{"formula": "CaAl2Se4", "sg": "Cccm", "xc": "r²SCAN", "mean clamped-ion dielectric constant": 5.285, "mean long-wavelength refractive index": 2.299}
{"formula": "CdZn2Se3", "sg": "P3m1", "case": "at 1.5 GPa", "xc": "GLLB-SC", "calculated VBM–CBM gap [eV]": 1.69}
{"formula": "Ti2CuAl", "sg": "P4/mmm", "xc": "r2SCAN+rVV10", "enthalpy of formation [eV per atom]": -0.25}
{"formula": "Mg2Cd3ZnS6", "sg": "C222", "xc": "GGA-PBEsol", "directionally averaged hole effective mass (harmonic mean) [m0]": 0.432, "Voigt–Reuss–Hill shear modulus [GPa]": 19.64, "Young's modulus (Voigt–Reuss–Hill average) [GPa]": 53.32, "Voigt-Reuss-Hill Poisson ratio ν_VRH": 0.358, "polycrystalline P-wave velocity [km s⁻¹]": 4.782}
{"formula": "La2Ni3Ge", "sg": "P-6m2", "case": "-1% biaxial strain in the (0001) plane", "xc": "r²SCAN", "strain along the (0001) plane normal [%]": 0.979}
{"formula": "Hg2ZnSe3", "sg": "P3m1", "case": "at 4 GPa", "xc": "HSE", "calculated minimum direct energy gap [eV]": 0.501}
{"formula": "Zr2As", "sg": "I4/mmm", "case": "-1% uniaxial strain along [001]", "xc": "LAK", "calculated VBM–CBM gap [eV]": 0.00}
{"formula": "CaB2HfO6", "sg": "R-3c", "case": "-3.6% biaxial strain in the (0001) plane, other dimensions held", "xc": "GGA-PBEsol", "E(ε) − E(0) [meV atom⁻¹]": 32.58, "mean in-plane stress (negative in compression) [GPa]": -13.99}
{"formula": "CsMgBeCl5", "sg": "P1", "xc": "PET-MAD-S 1.6 (machine-learned potential)", "volume [Å3/atom]": 28.6}
{"formula": "Ga6Sb3SeS2", "sg": "C2/m", "xc": "PET-OMAD-S (machine-learned potential)", "enthalpy of formation [eV per atom]": -0.15}
{"formula": "Hf3Rh6Zn2Ga", "sg": "Immm", "xc": "GGA-PBEsol", "volume [Å3/atom]": 14.9}
{"formula": "Al6P4AsSb", "sg": "P3m1", "xc": "HSE", "calculated minimum direct energy gap [eV]": 1.069, "directionally averaged hole effective mass (harmonic mean) [m0]": 0.285}
{"formula": "Hf2PdSi2", "sg": "Immm", "xc": "SevenNet-0 (machine-learned potential)", "lowest optical phonon frequency at Γ (imaginary shown as negative) [cm^-1]": 85.44}
{"formula": "Ca2Pt3Au", "sg": "R-3m", "xc": "HSE", "incompressibility [GPa]": 126}
{"formula": "CaIn2P2", "sg": "R-3m", "xc": "GGA-PBEsol", "enthalpy of formation [eV per atom]": -0.61}
{"formula": "RbHgF", "sg": "P4/nmm", "case": "on the lattice of CsHgF", "xc": "B3PW91", "calculated VBM–CBM gap [eV]": 2.36}
{"formula": "Rb2ZrCl2I4", "sg": "C2/m", "case": "+0.5% biaxial strain in the (001) plane", "xc": "r²SCAN", "volume [Å3/atom]": 39.1}
{"formula": "brownmillerite-type Sr2In2O5", "case": "+0.8% uniaxial strain along [100]", "xc": "GGA-PBEsol", "volume [Å3/atom]": 15.5, "observed": "unstrained Sr2In2O5 (Ima2): volume = 15.46 Å³/atom (diffraction)"}
{"formula": "NiCuAl2", "sg": "I-4m2", "xc": "EAM (force field)", "remark": "doubtful: it relaxed to a cell whose proportions differ from the given one's by over 8%", "volume [Å3/atom]": 14.3}
{"formula": "MgZn2Te3", "sg": "C222_1", "xc": "PET-OMat-S (machine-learned potential)", "average lattice thermal conductivity at 300 K [W/(m K)]": 9.982, "mean phonon thermal conductivity κ_ph at 300 K, excluding phonon-isotope scattering [W/(m K)]": 10.25}
{"formula": "Pt2CuAl", "sg": "Pmmm", "xc": "GGA-PBEsol", "ρ(300 K) [uOhm cm]": 4.5}
{"formula": "hexagonal diamond silicon", "sg": "P6_3/mmc", "case": "+2% biaxial strain in the (11-20) plane", "xc": "r²SCAN", "lowest optical phonon frequency at Γ (imaginary shown as negative) [cm^-1]": 115.8}
{"formula": "TiP2O6F2", "sg": "P-3", "xc": "r²SCAN", "remark": "doubtful: it includes the strain energy of another functional's geometry", "enthalpy of formation [eV per atom]": -2.80}
{"formula": "SrLaPd2Sb2", "sg": "P-3m1", "xc": "HSE", "remark": "without LO-TO splitting", "ω_max(Γ) [cm^-1]": 193}
{"formula": "Ta2W4Mo", "sg": "R-3m", "case": "+1.6% uniaxial strain along [0001], other dimensions held", "xc": "PET-MAD-S 1.6 (machine-learned potential)", "lowest optical phonon frequency at Γ (imaginary shown as negative) [cm^-1]": 113.1}
{"formula": "Cs2LiMoF6", "sg": "Fm-3m", "xc": "GGA-PBEsol", "maximum site-projected spin moment [Bohr magnetons]": 1.909}
{"formula": "LaVO4", "sg": "P4/nbm", "case": "at 3 GPa", "xc": "GGA-PBEsol", "lowest optical phonon frequency at Γ (imaginary shown as negative) [cm^-1]": 91.36, "mean clamped-ion dielectric constant": 5.184, "mean long-wavelength refractive index": 2.277, "n_e − n_o": 0.103}
{"formula": "BeCu2GeSe2S2", "sg": "C2", "xc": "GGA-PBEsol", "remark": "doubtful: the gap is so narrow that the bands may be crossed or inverted", "calculated VBM–CBM gap [eV]": 0.06}
{"formula": "Ti3Co2Ga", "sg": "P4/mmm", "xc": "HSE", "D(E) averaged from about 0.2 eV below to about 0.2 eV above E_F [states/eV per atom]": 0.503}
{"formula": "GeIn4STe6", "sg": "P-3m1", "xc": "TASK", "calculated VBM–CBM gap [eV]": 0.00}
{"formula": "NaO2F2", "sg": "C2/m", "xc": "vdW-DF3-opt2", "volume [Å3/atom]": 12.7}
{"formula": "titanium tin carbide", "sg": "R3m", "xc": "GGA-PBEsol", "lowest optical phonon frequency at Γ (imaginary shown as negative) [cm^-1]": 99.02}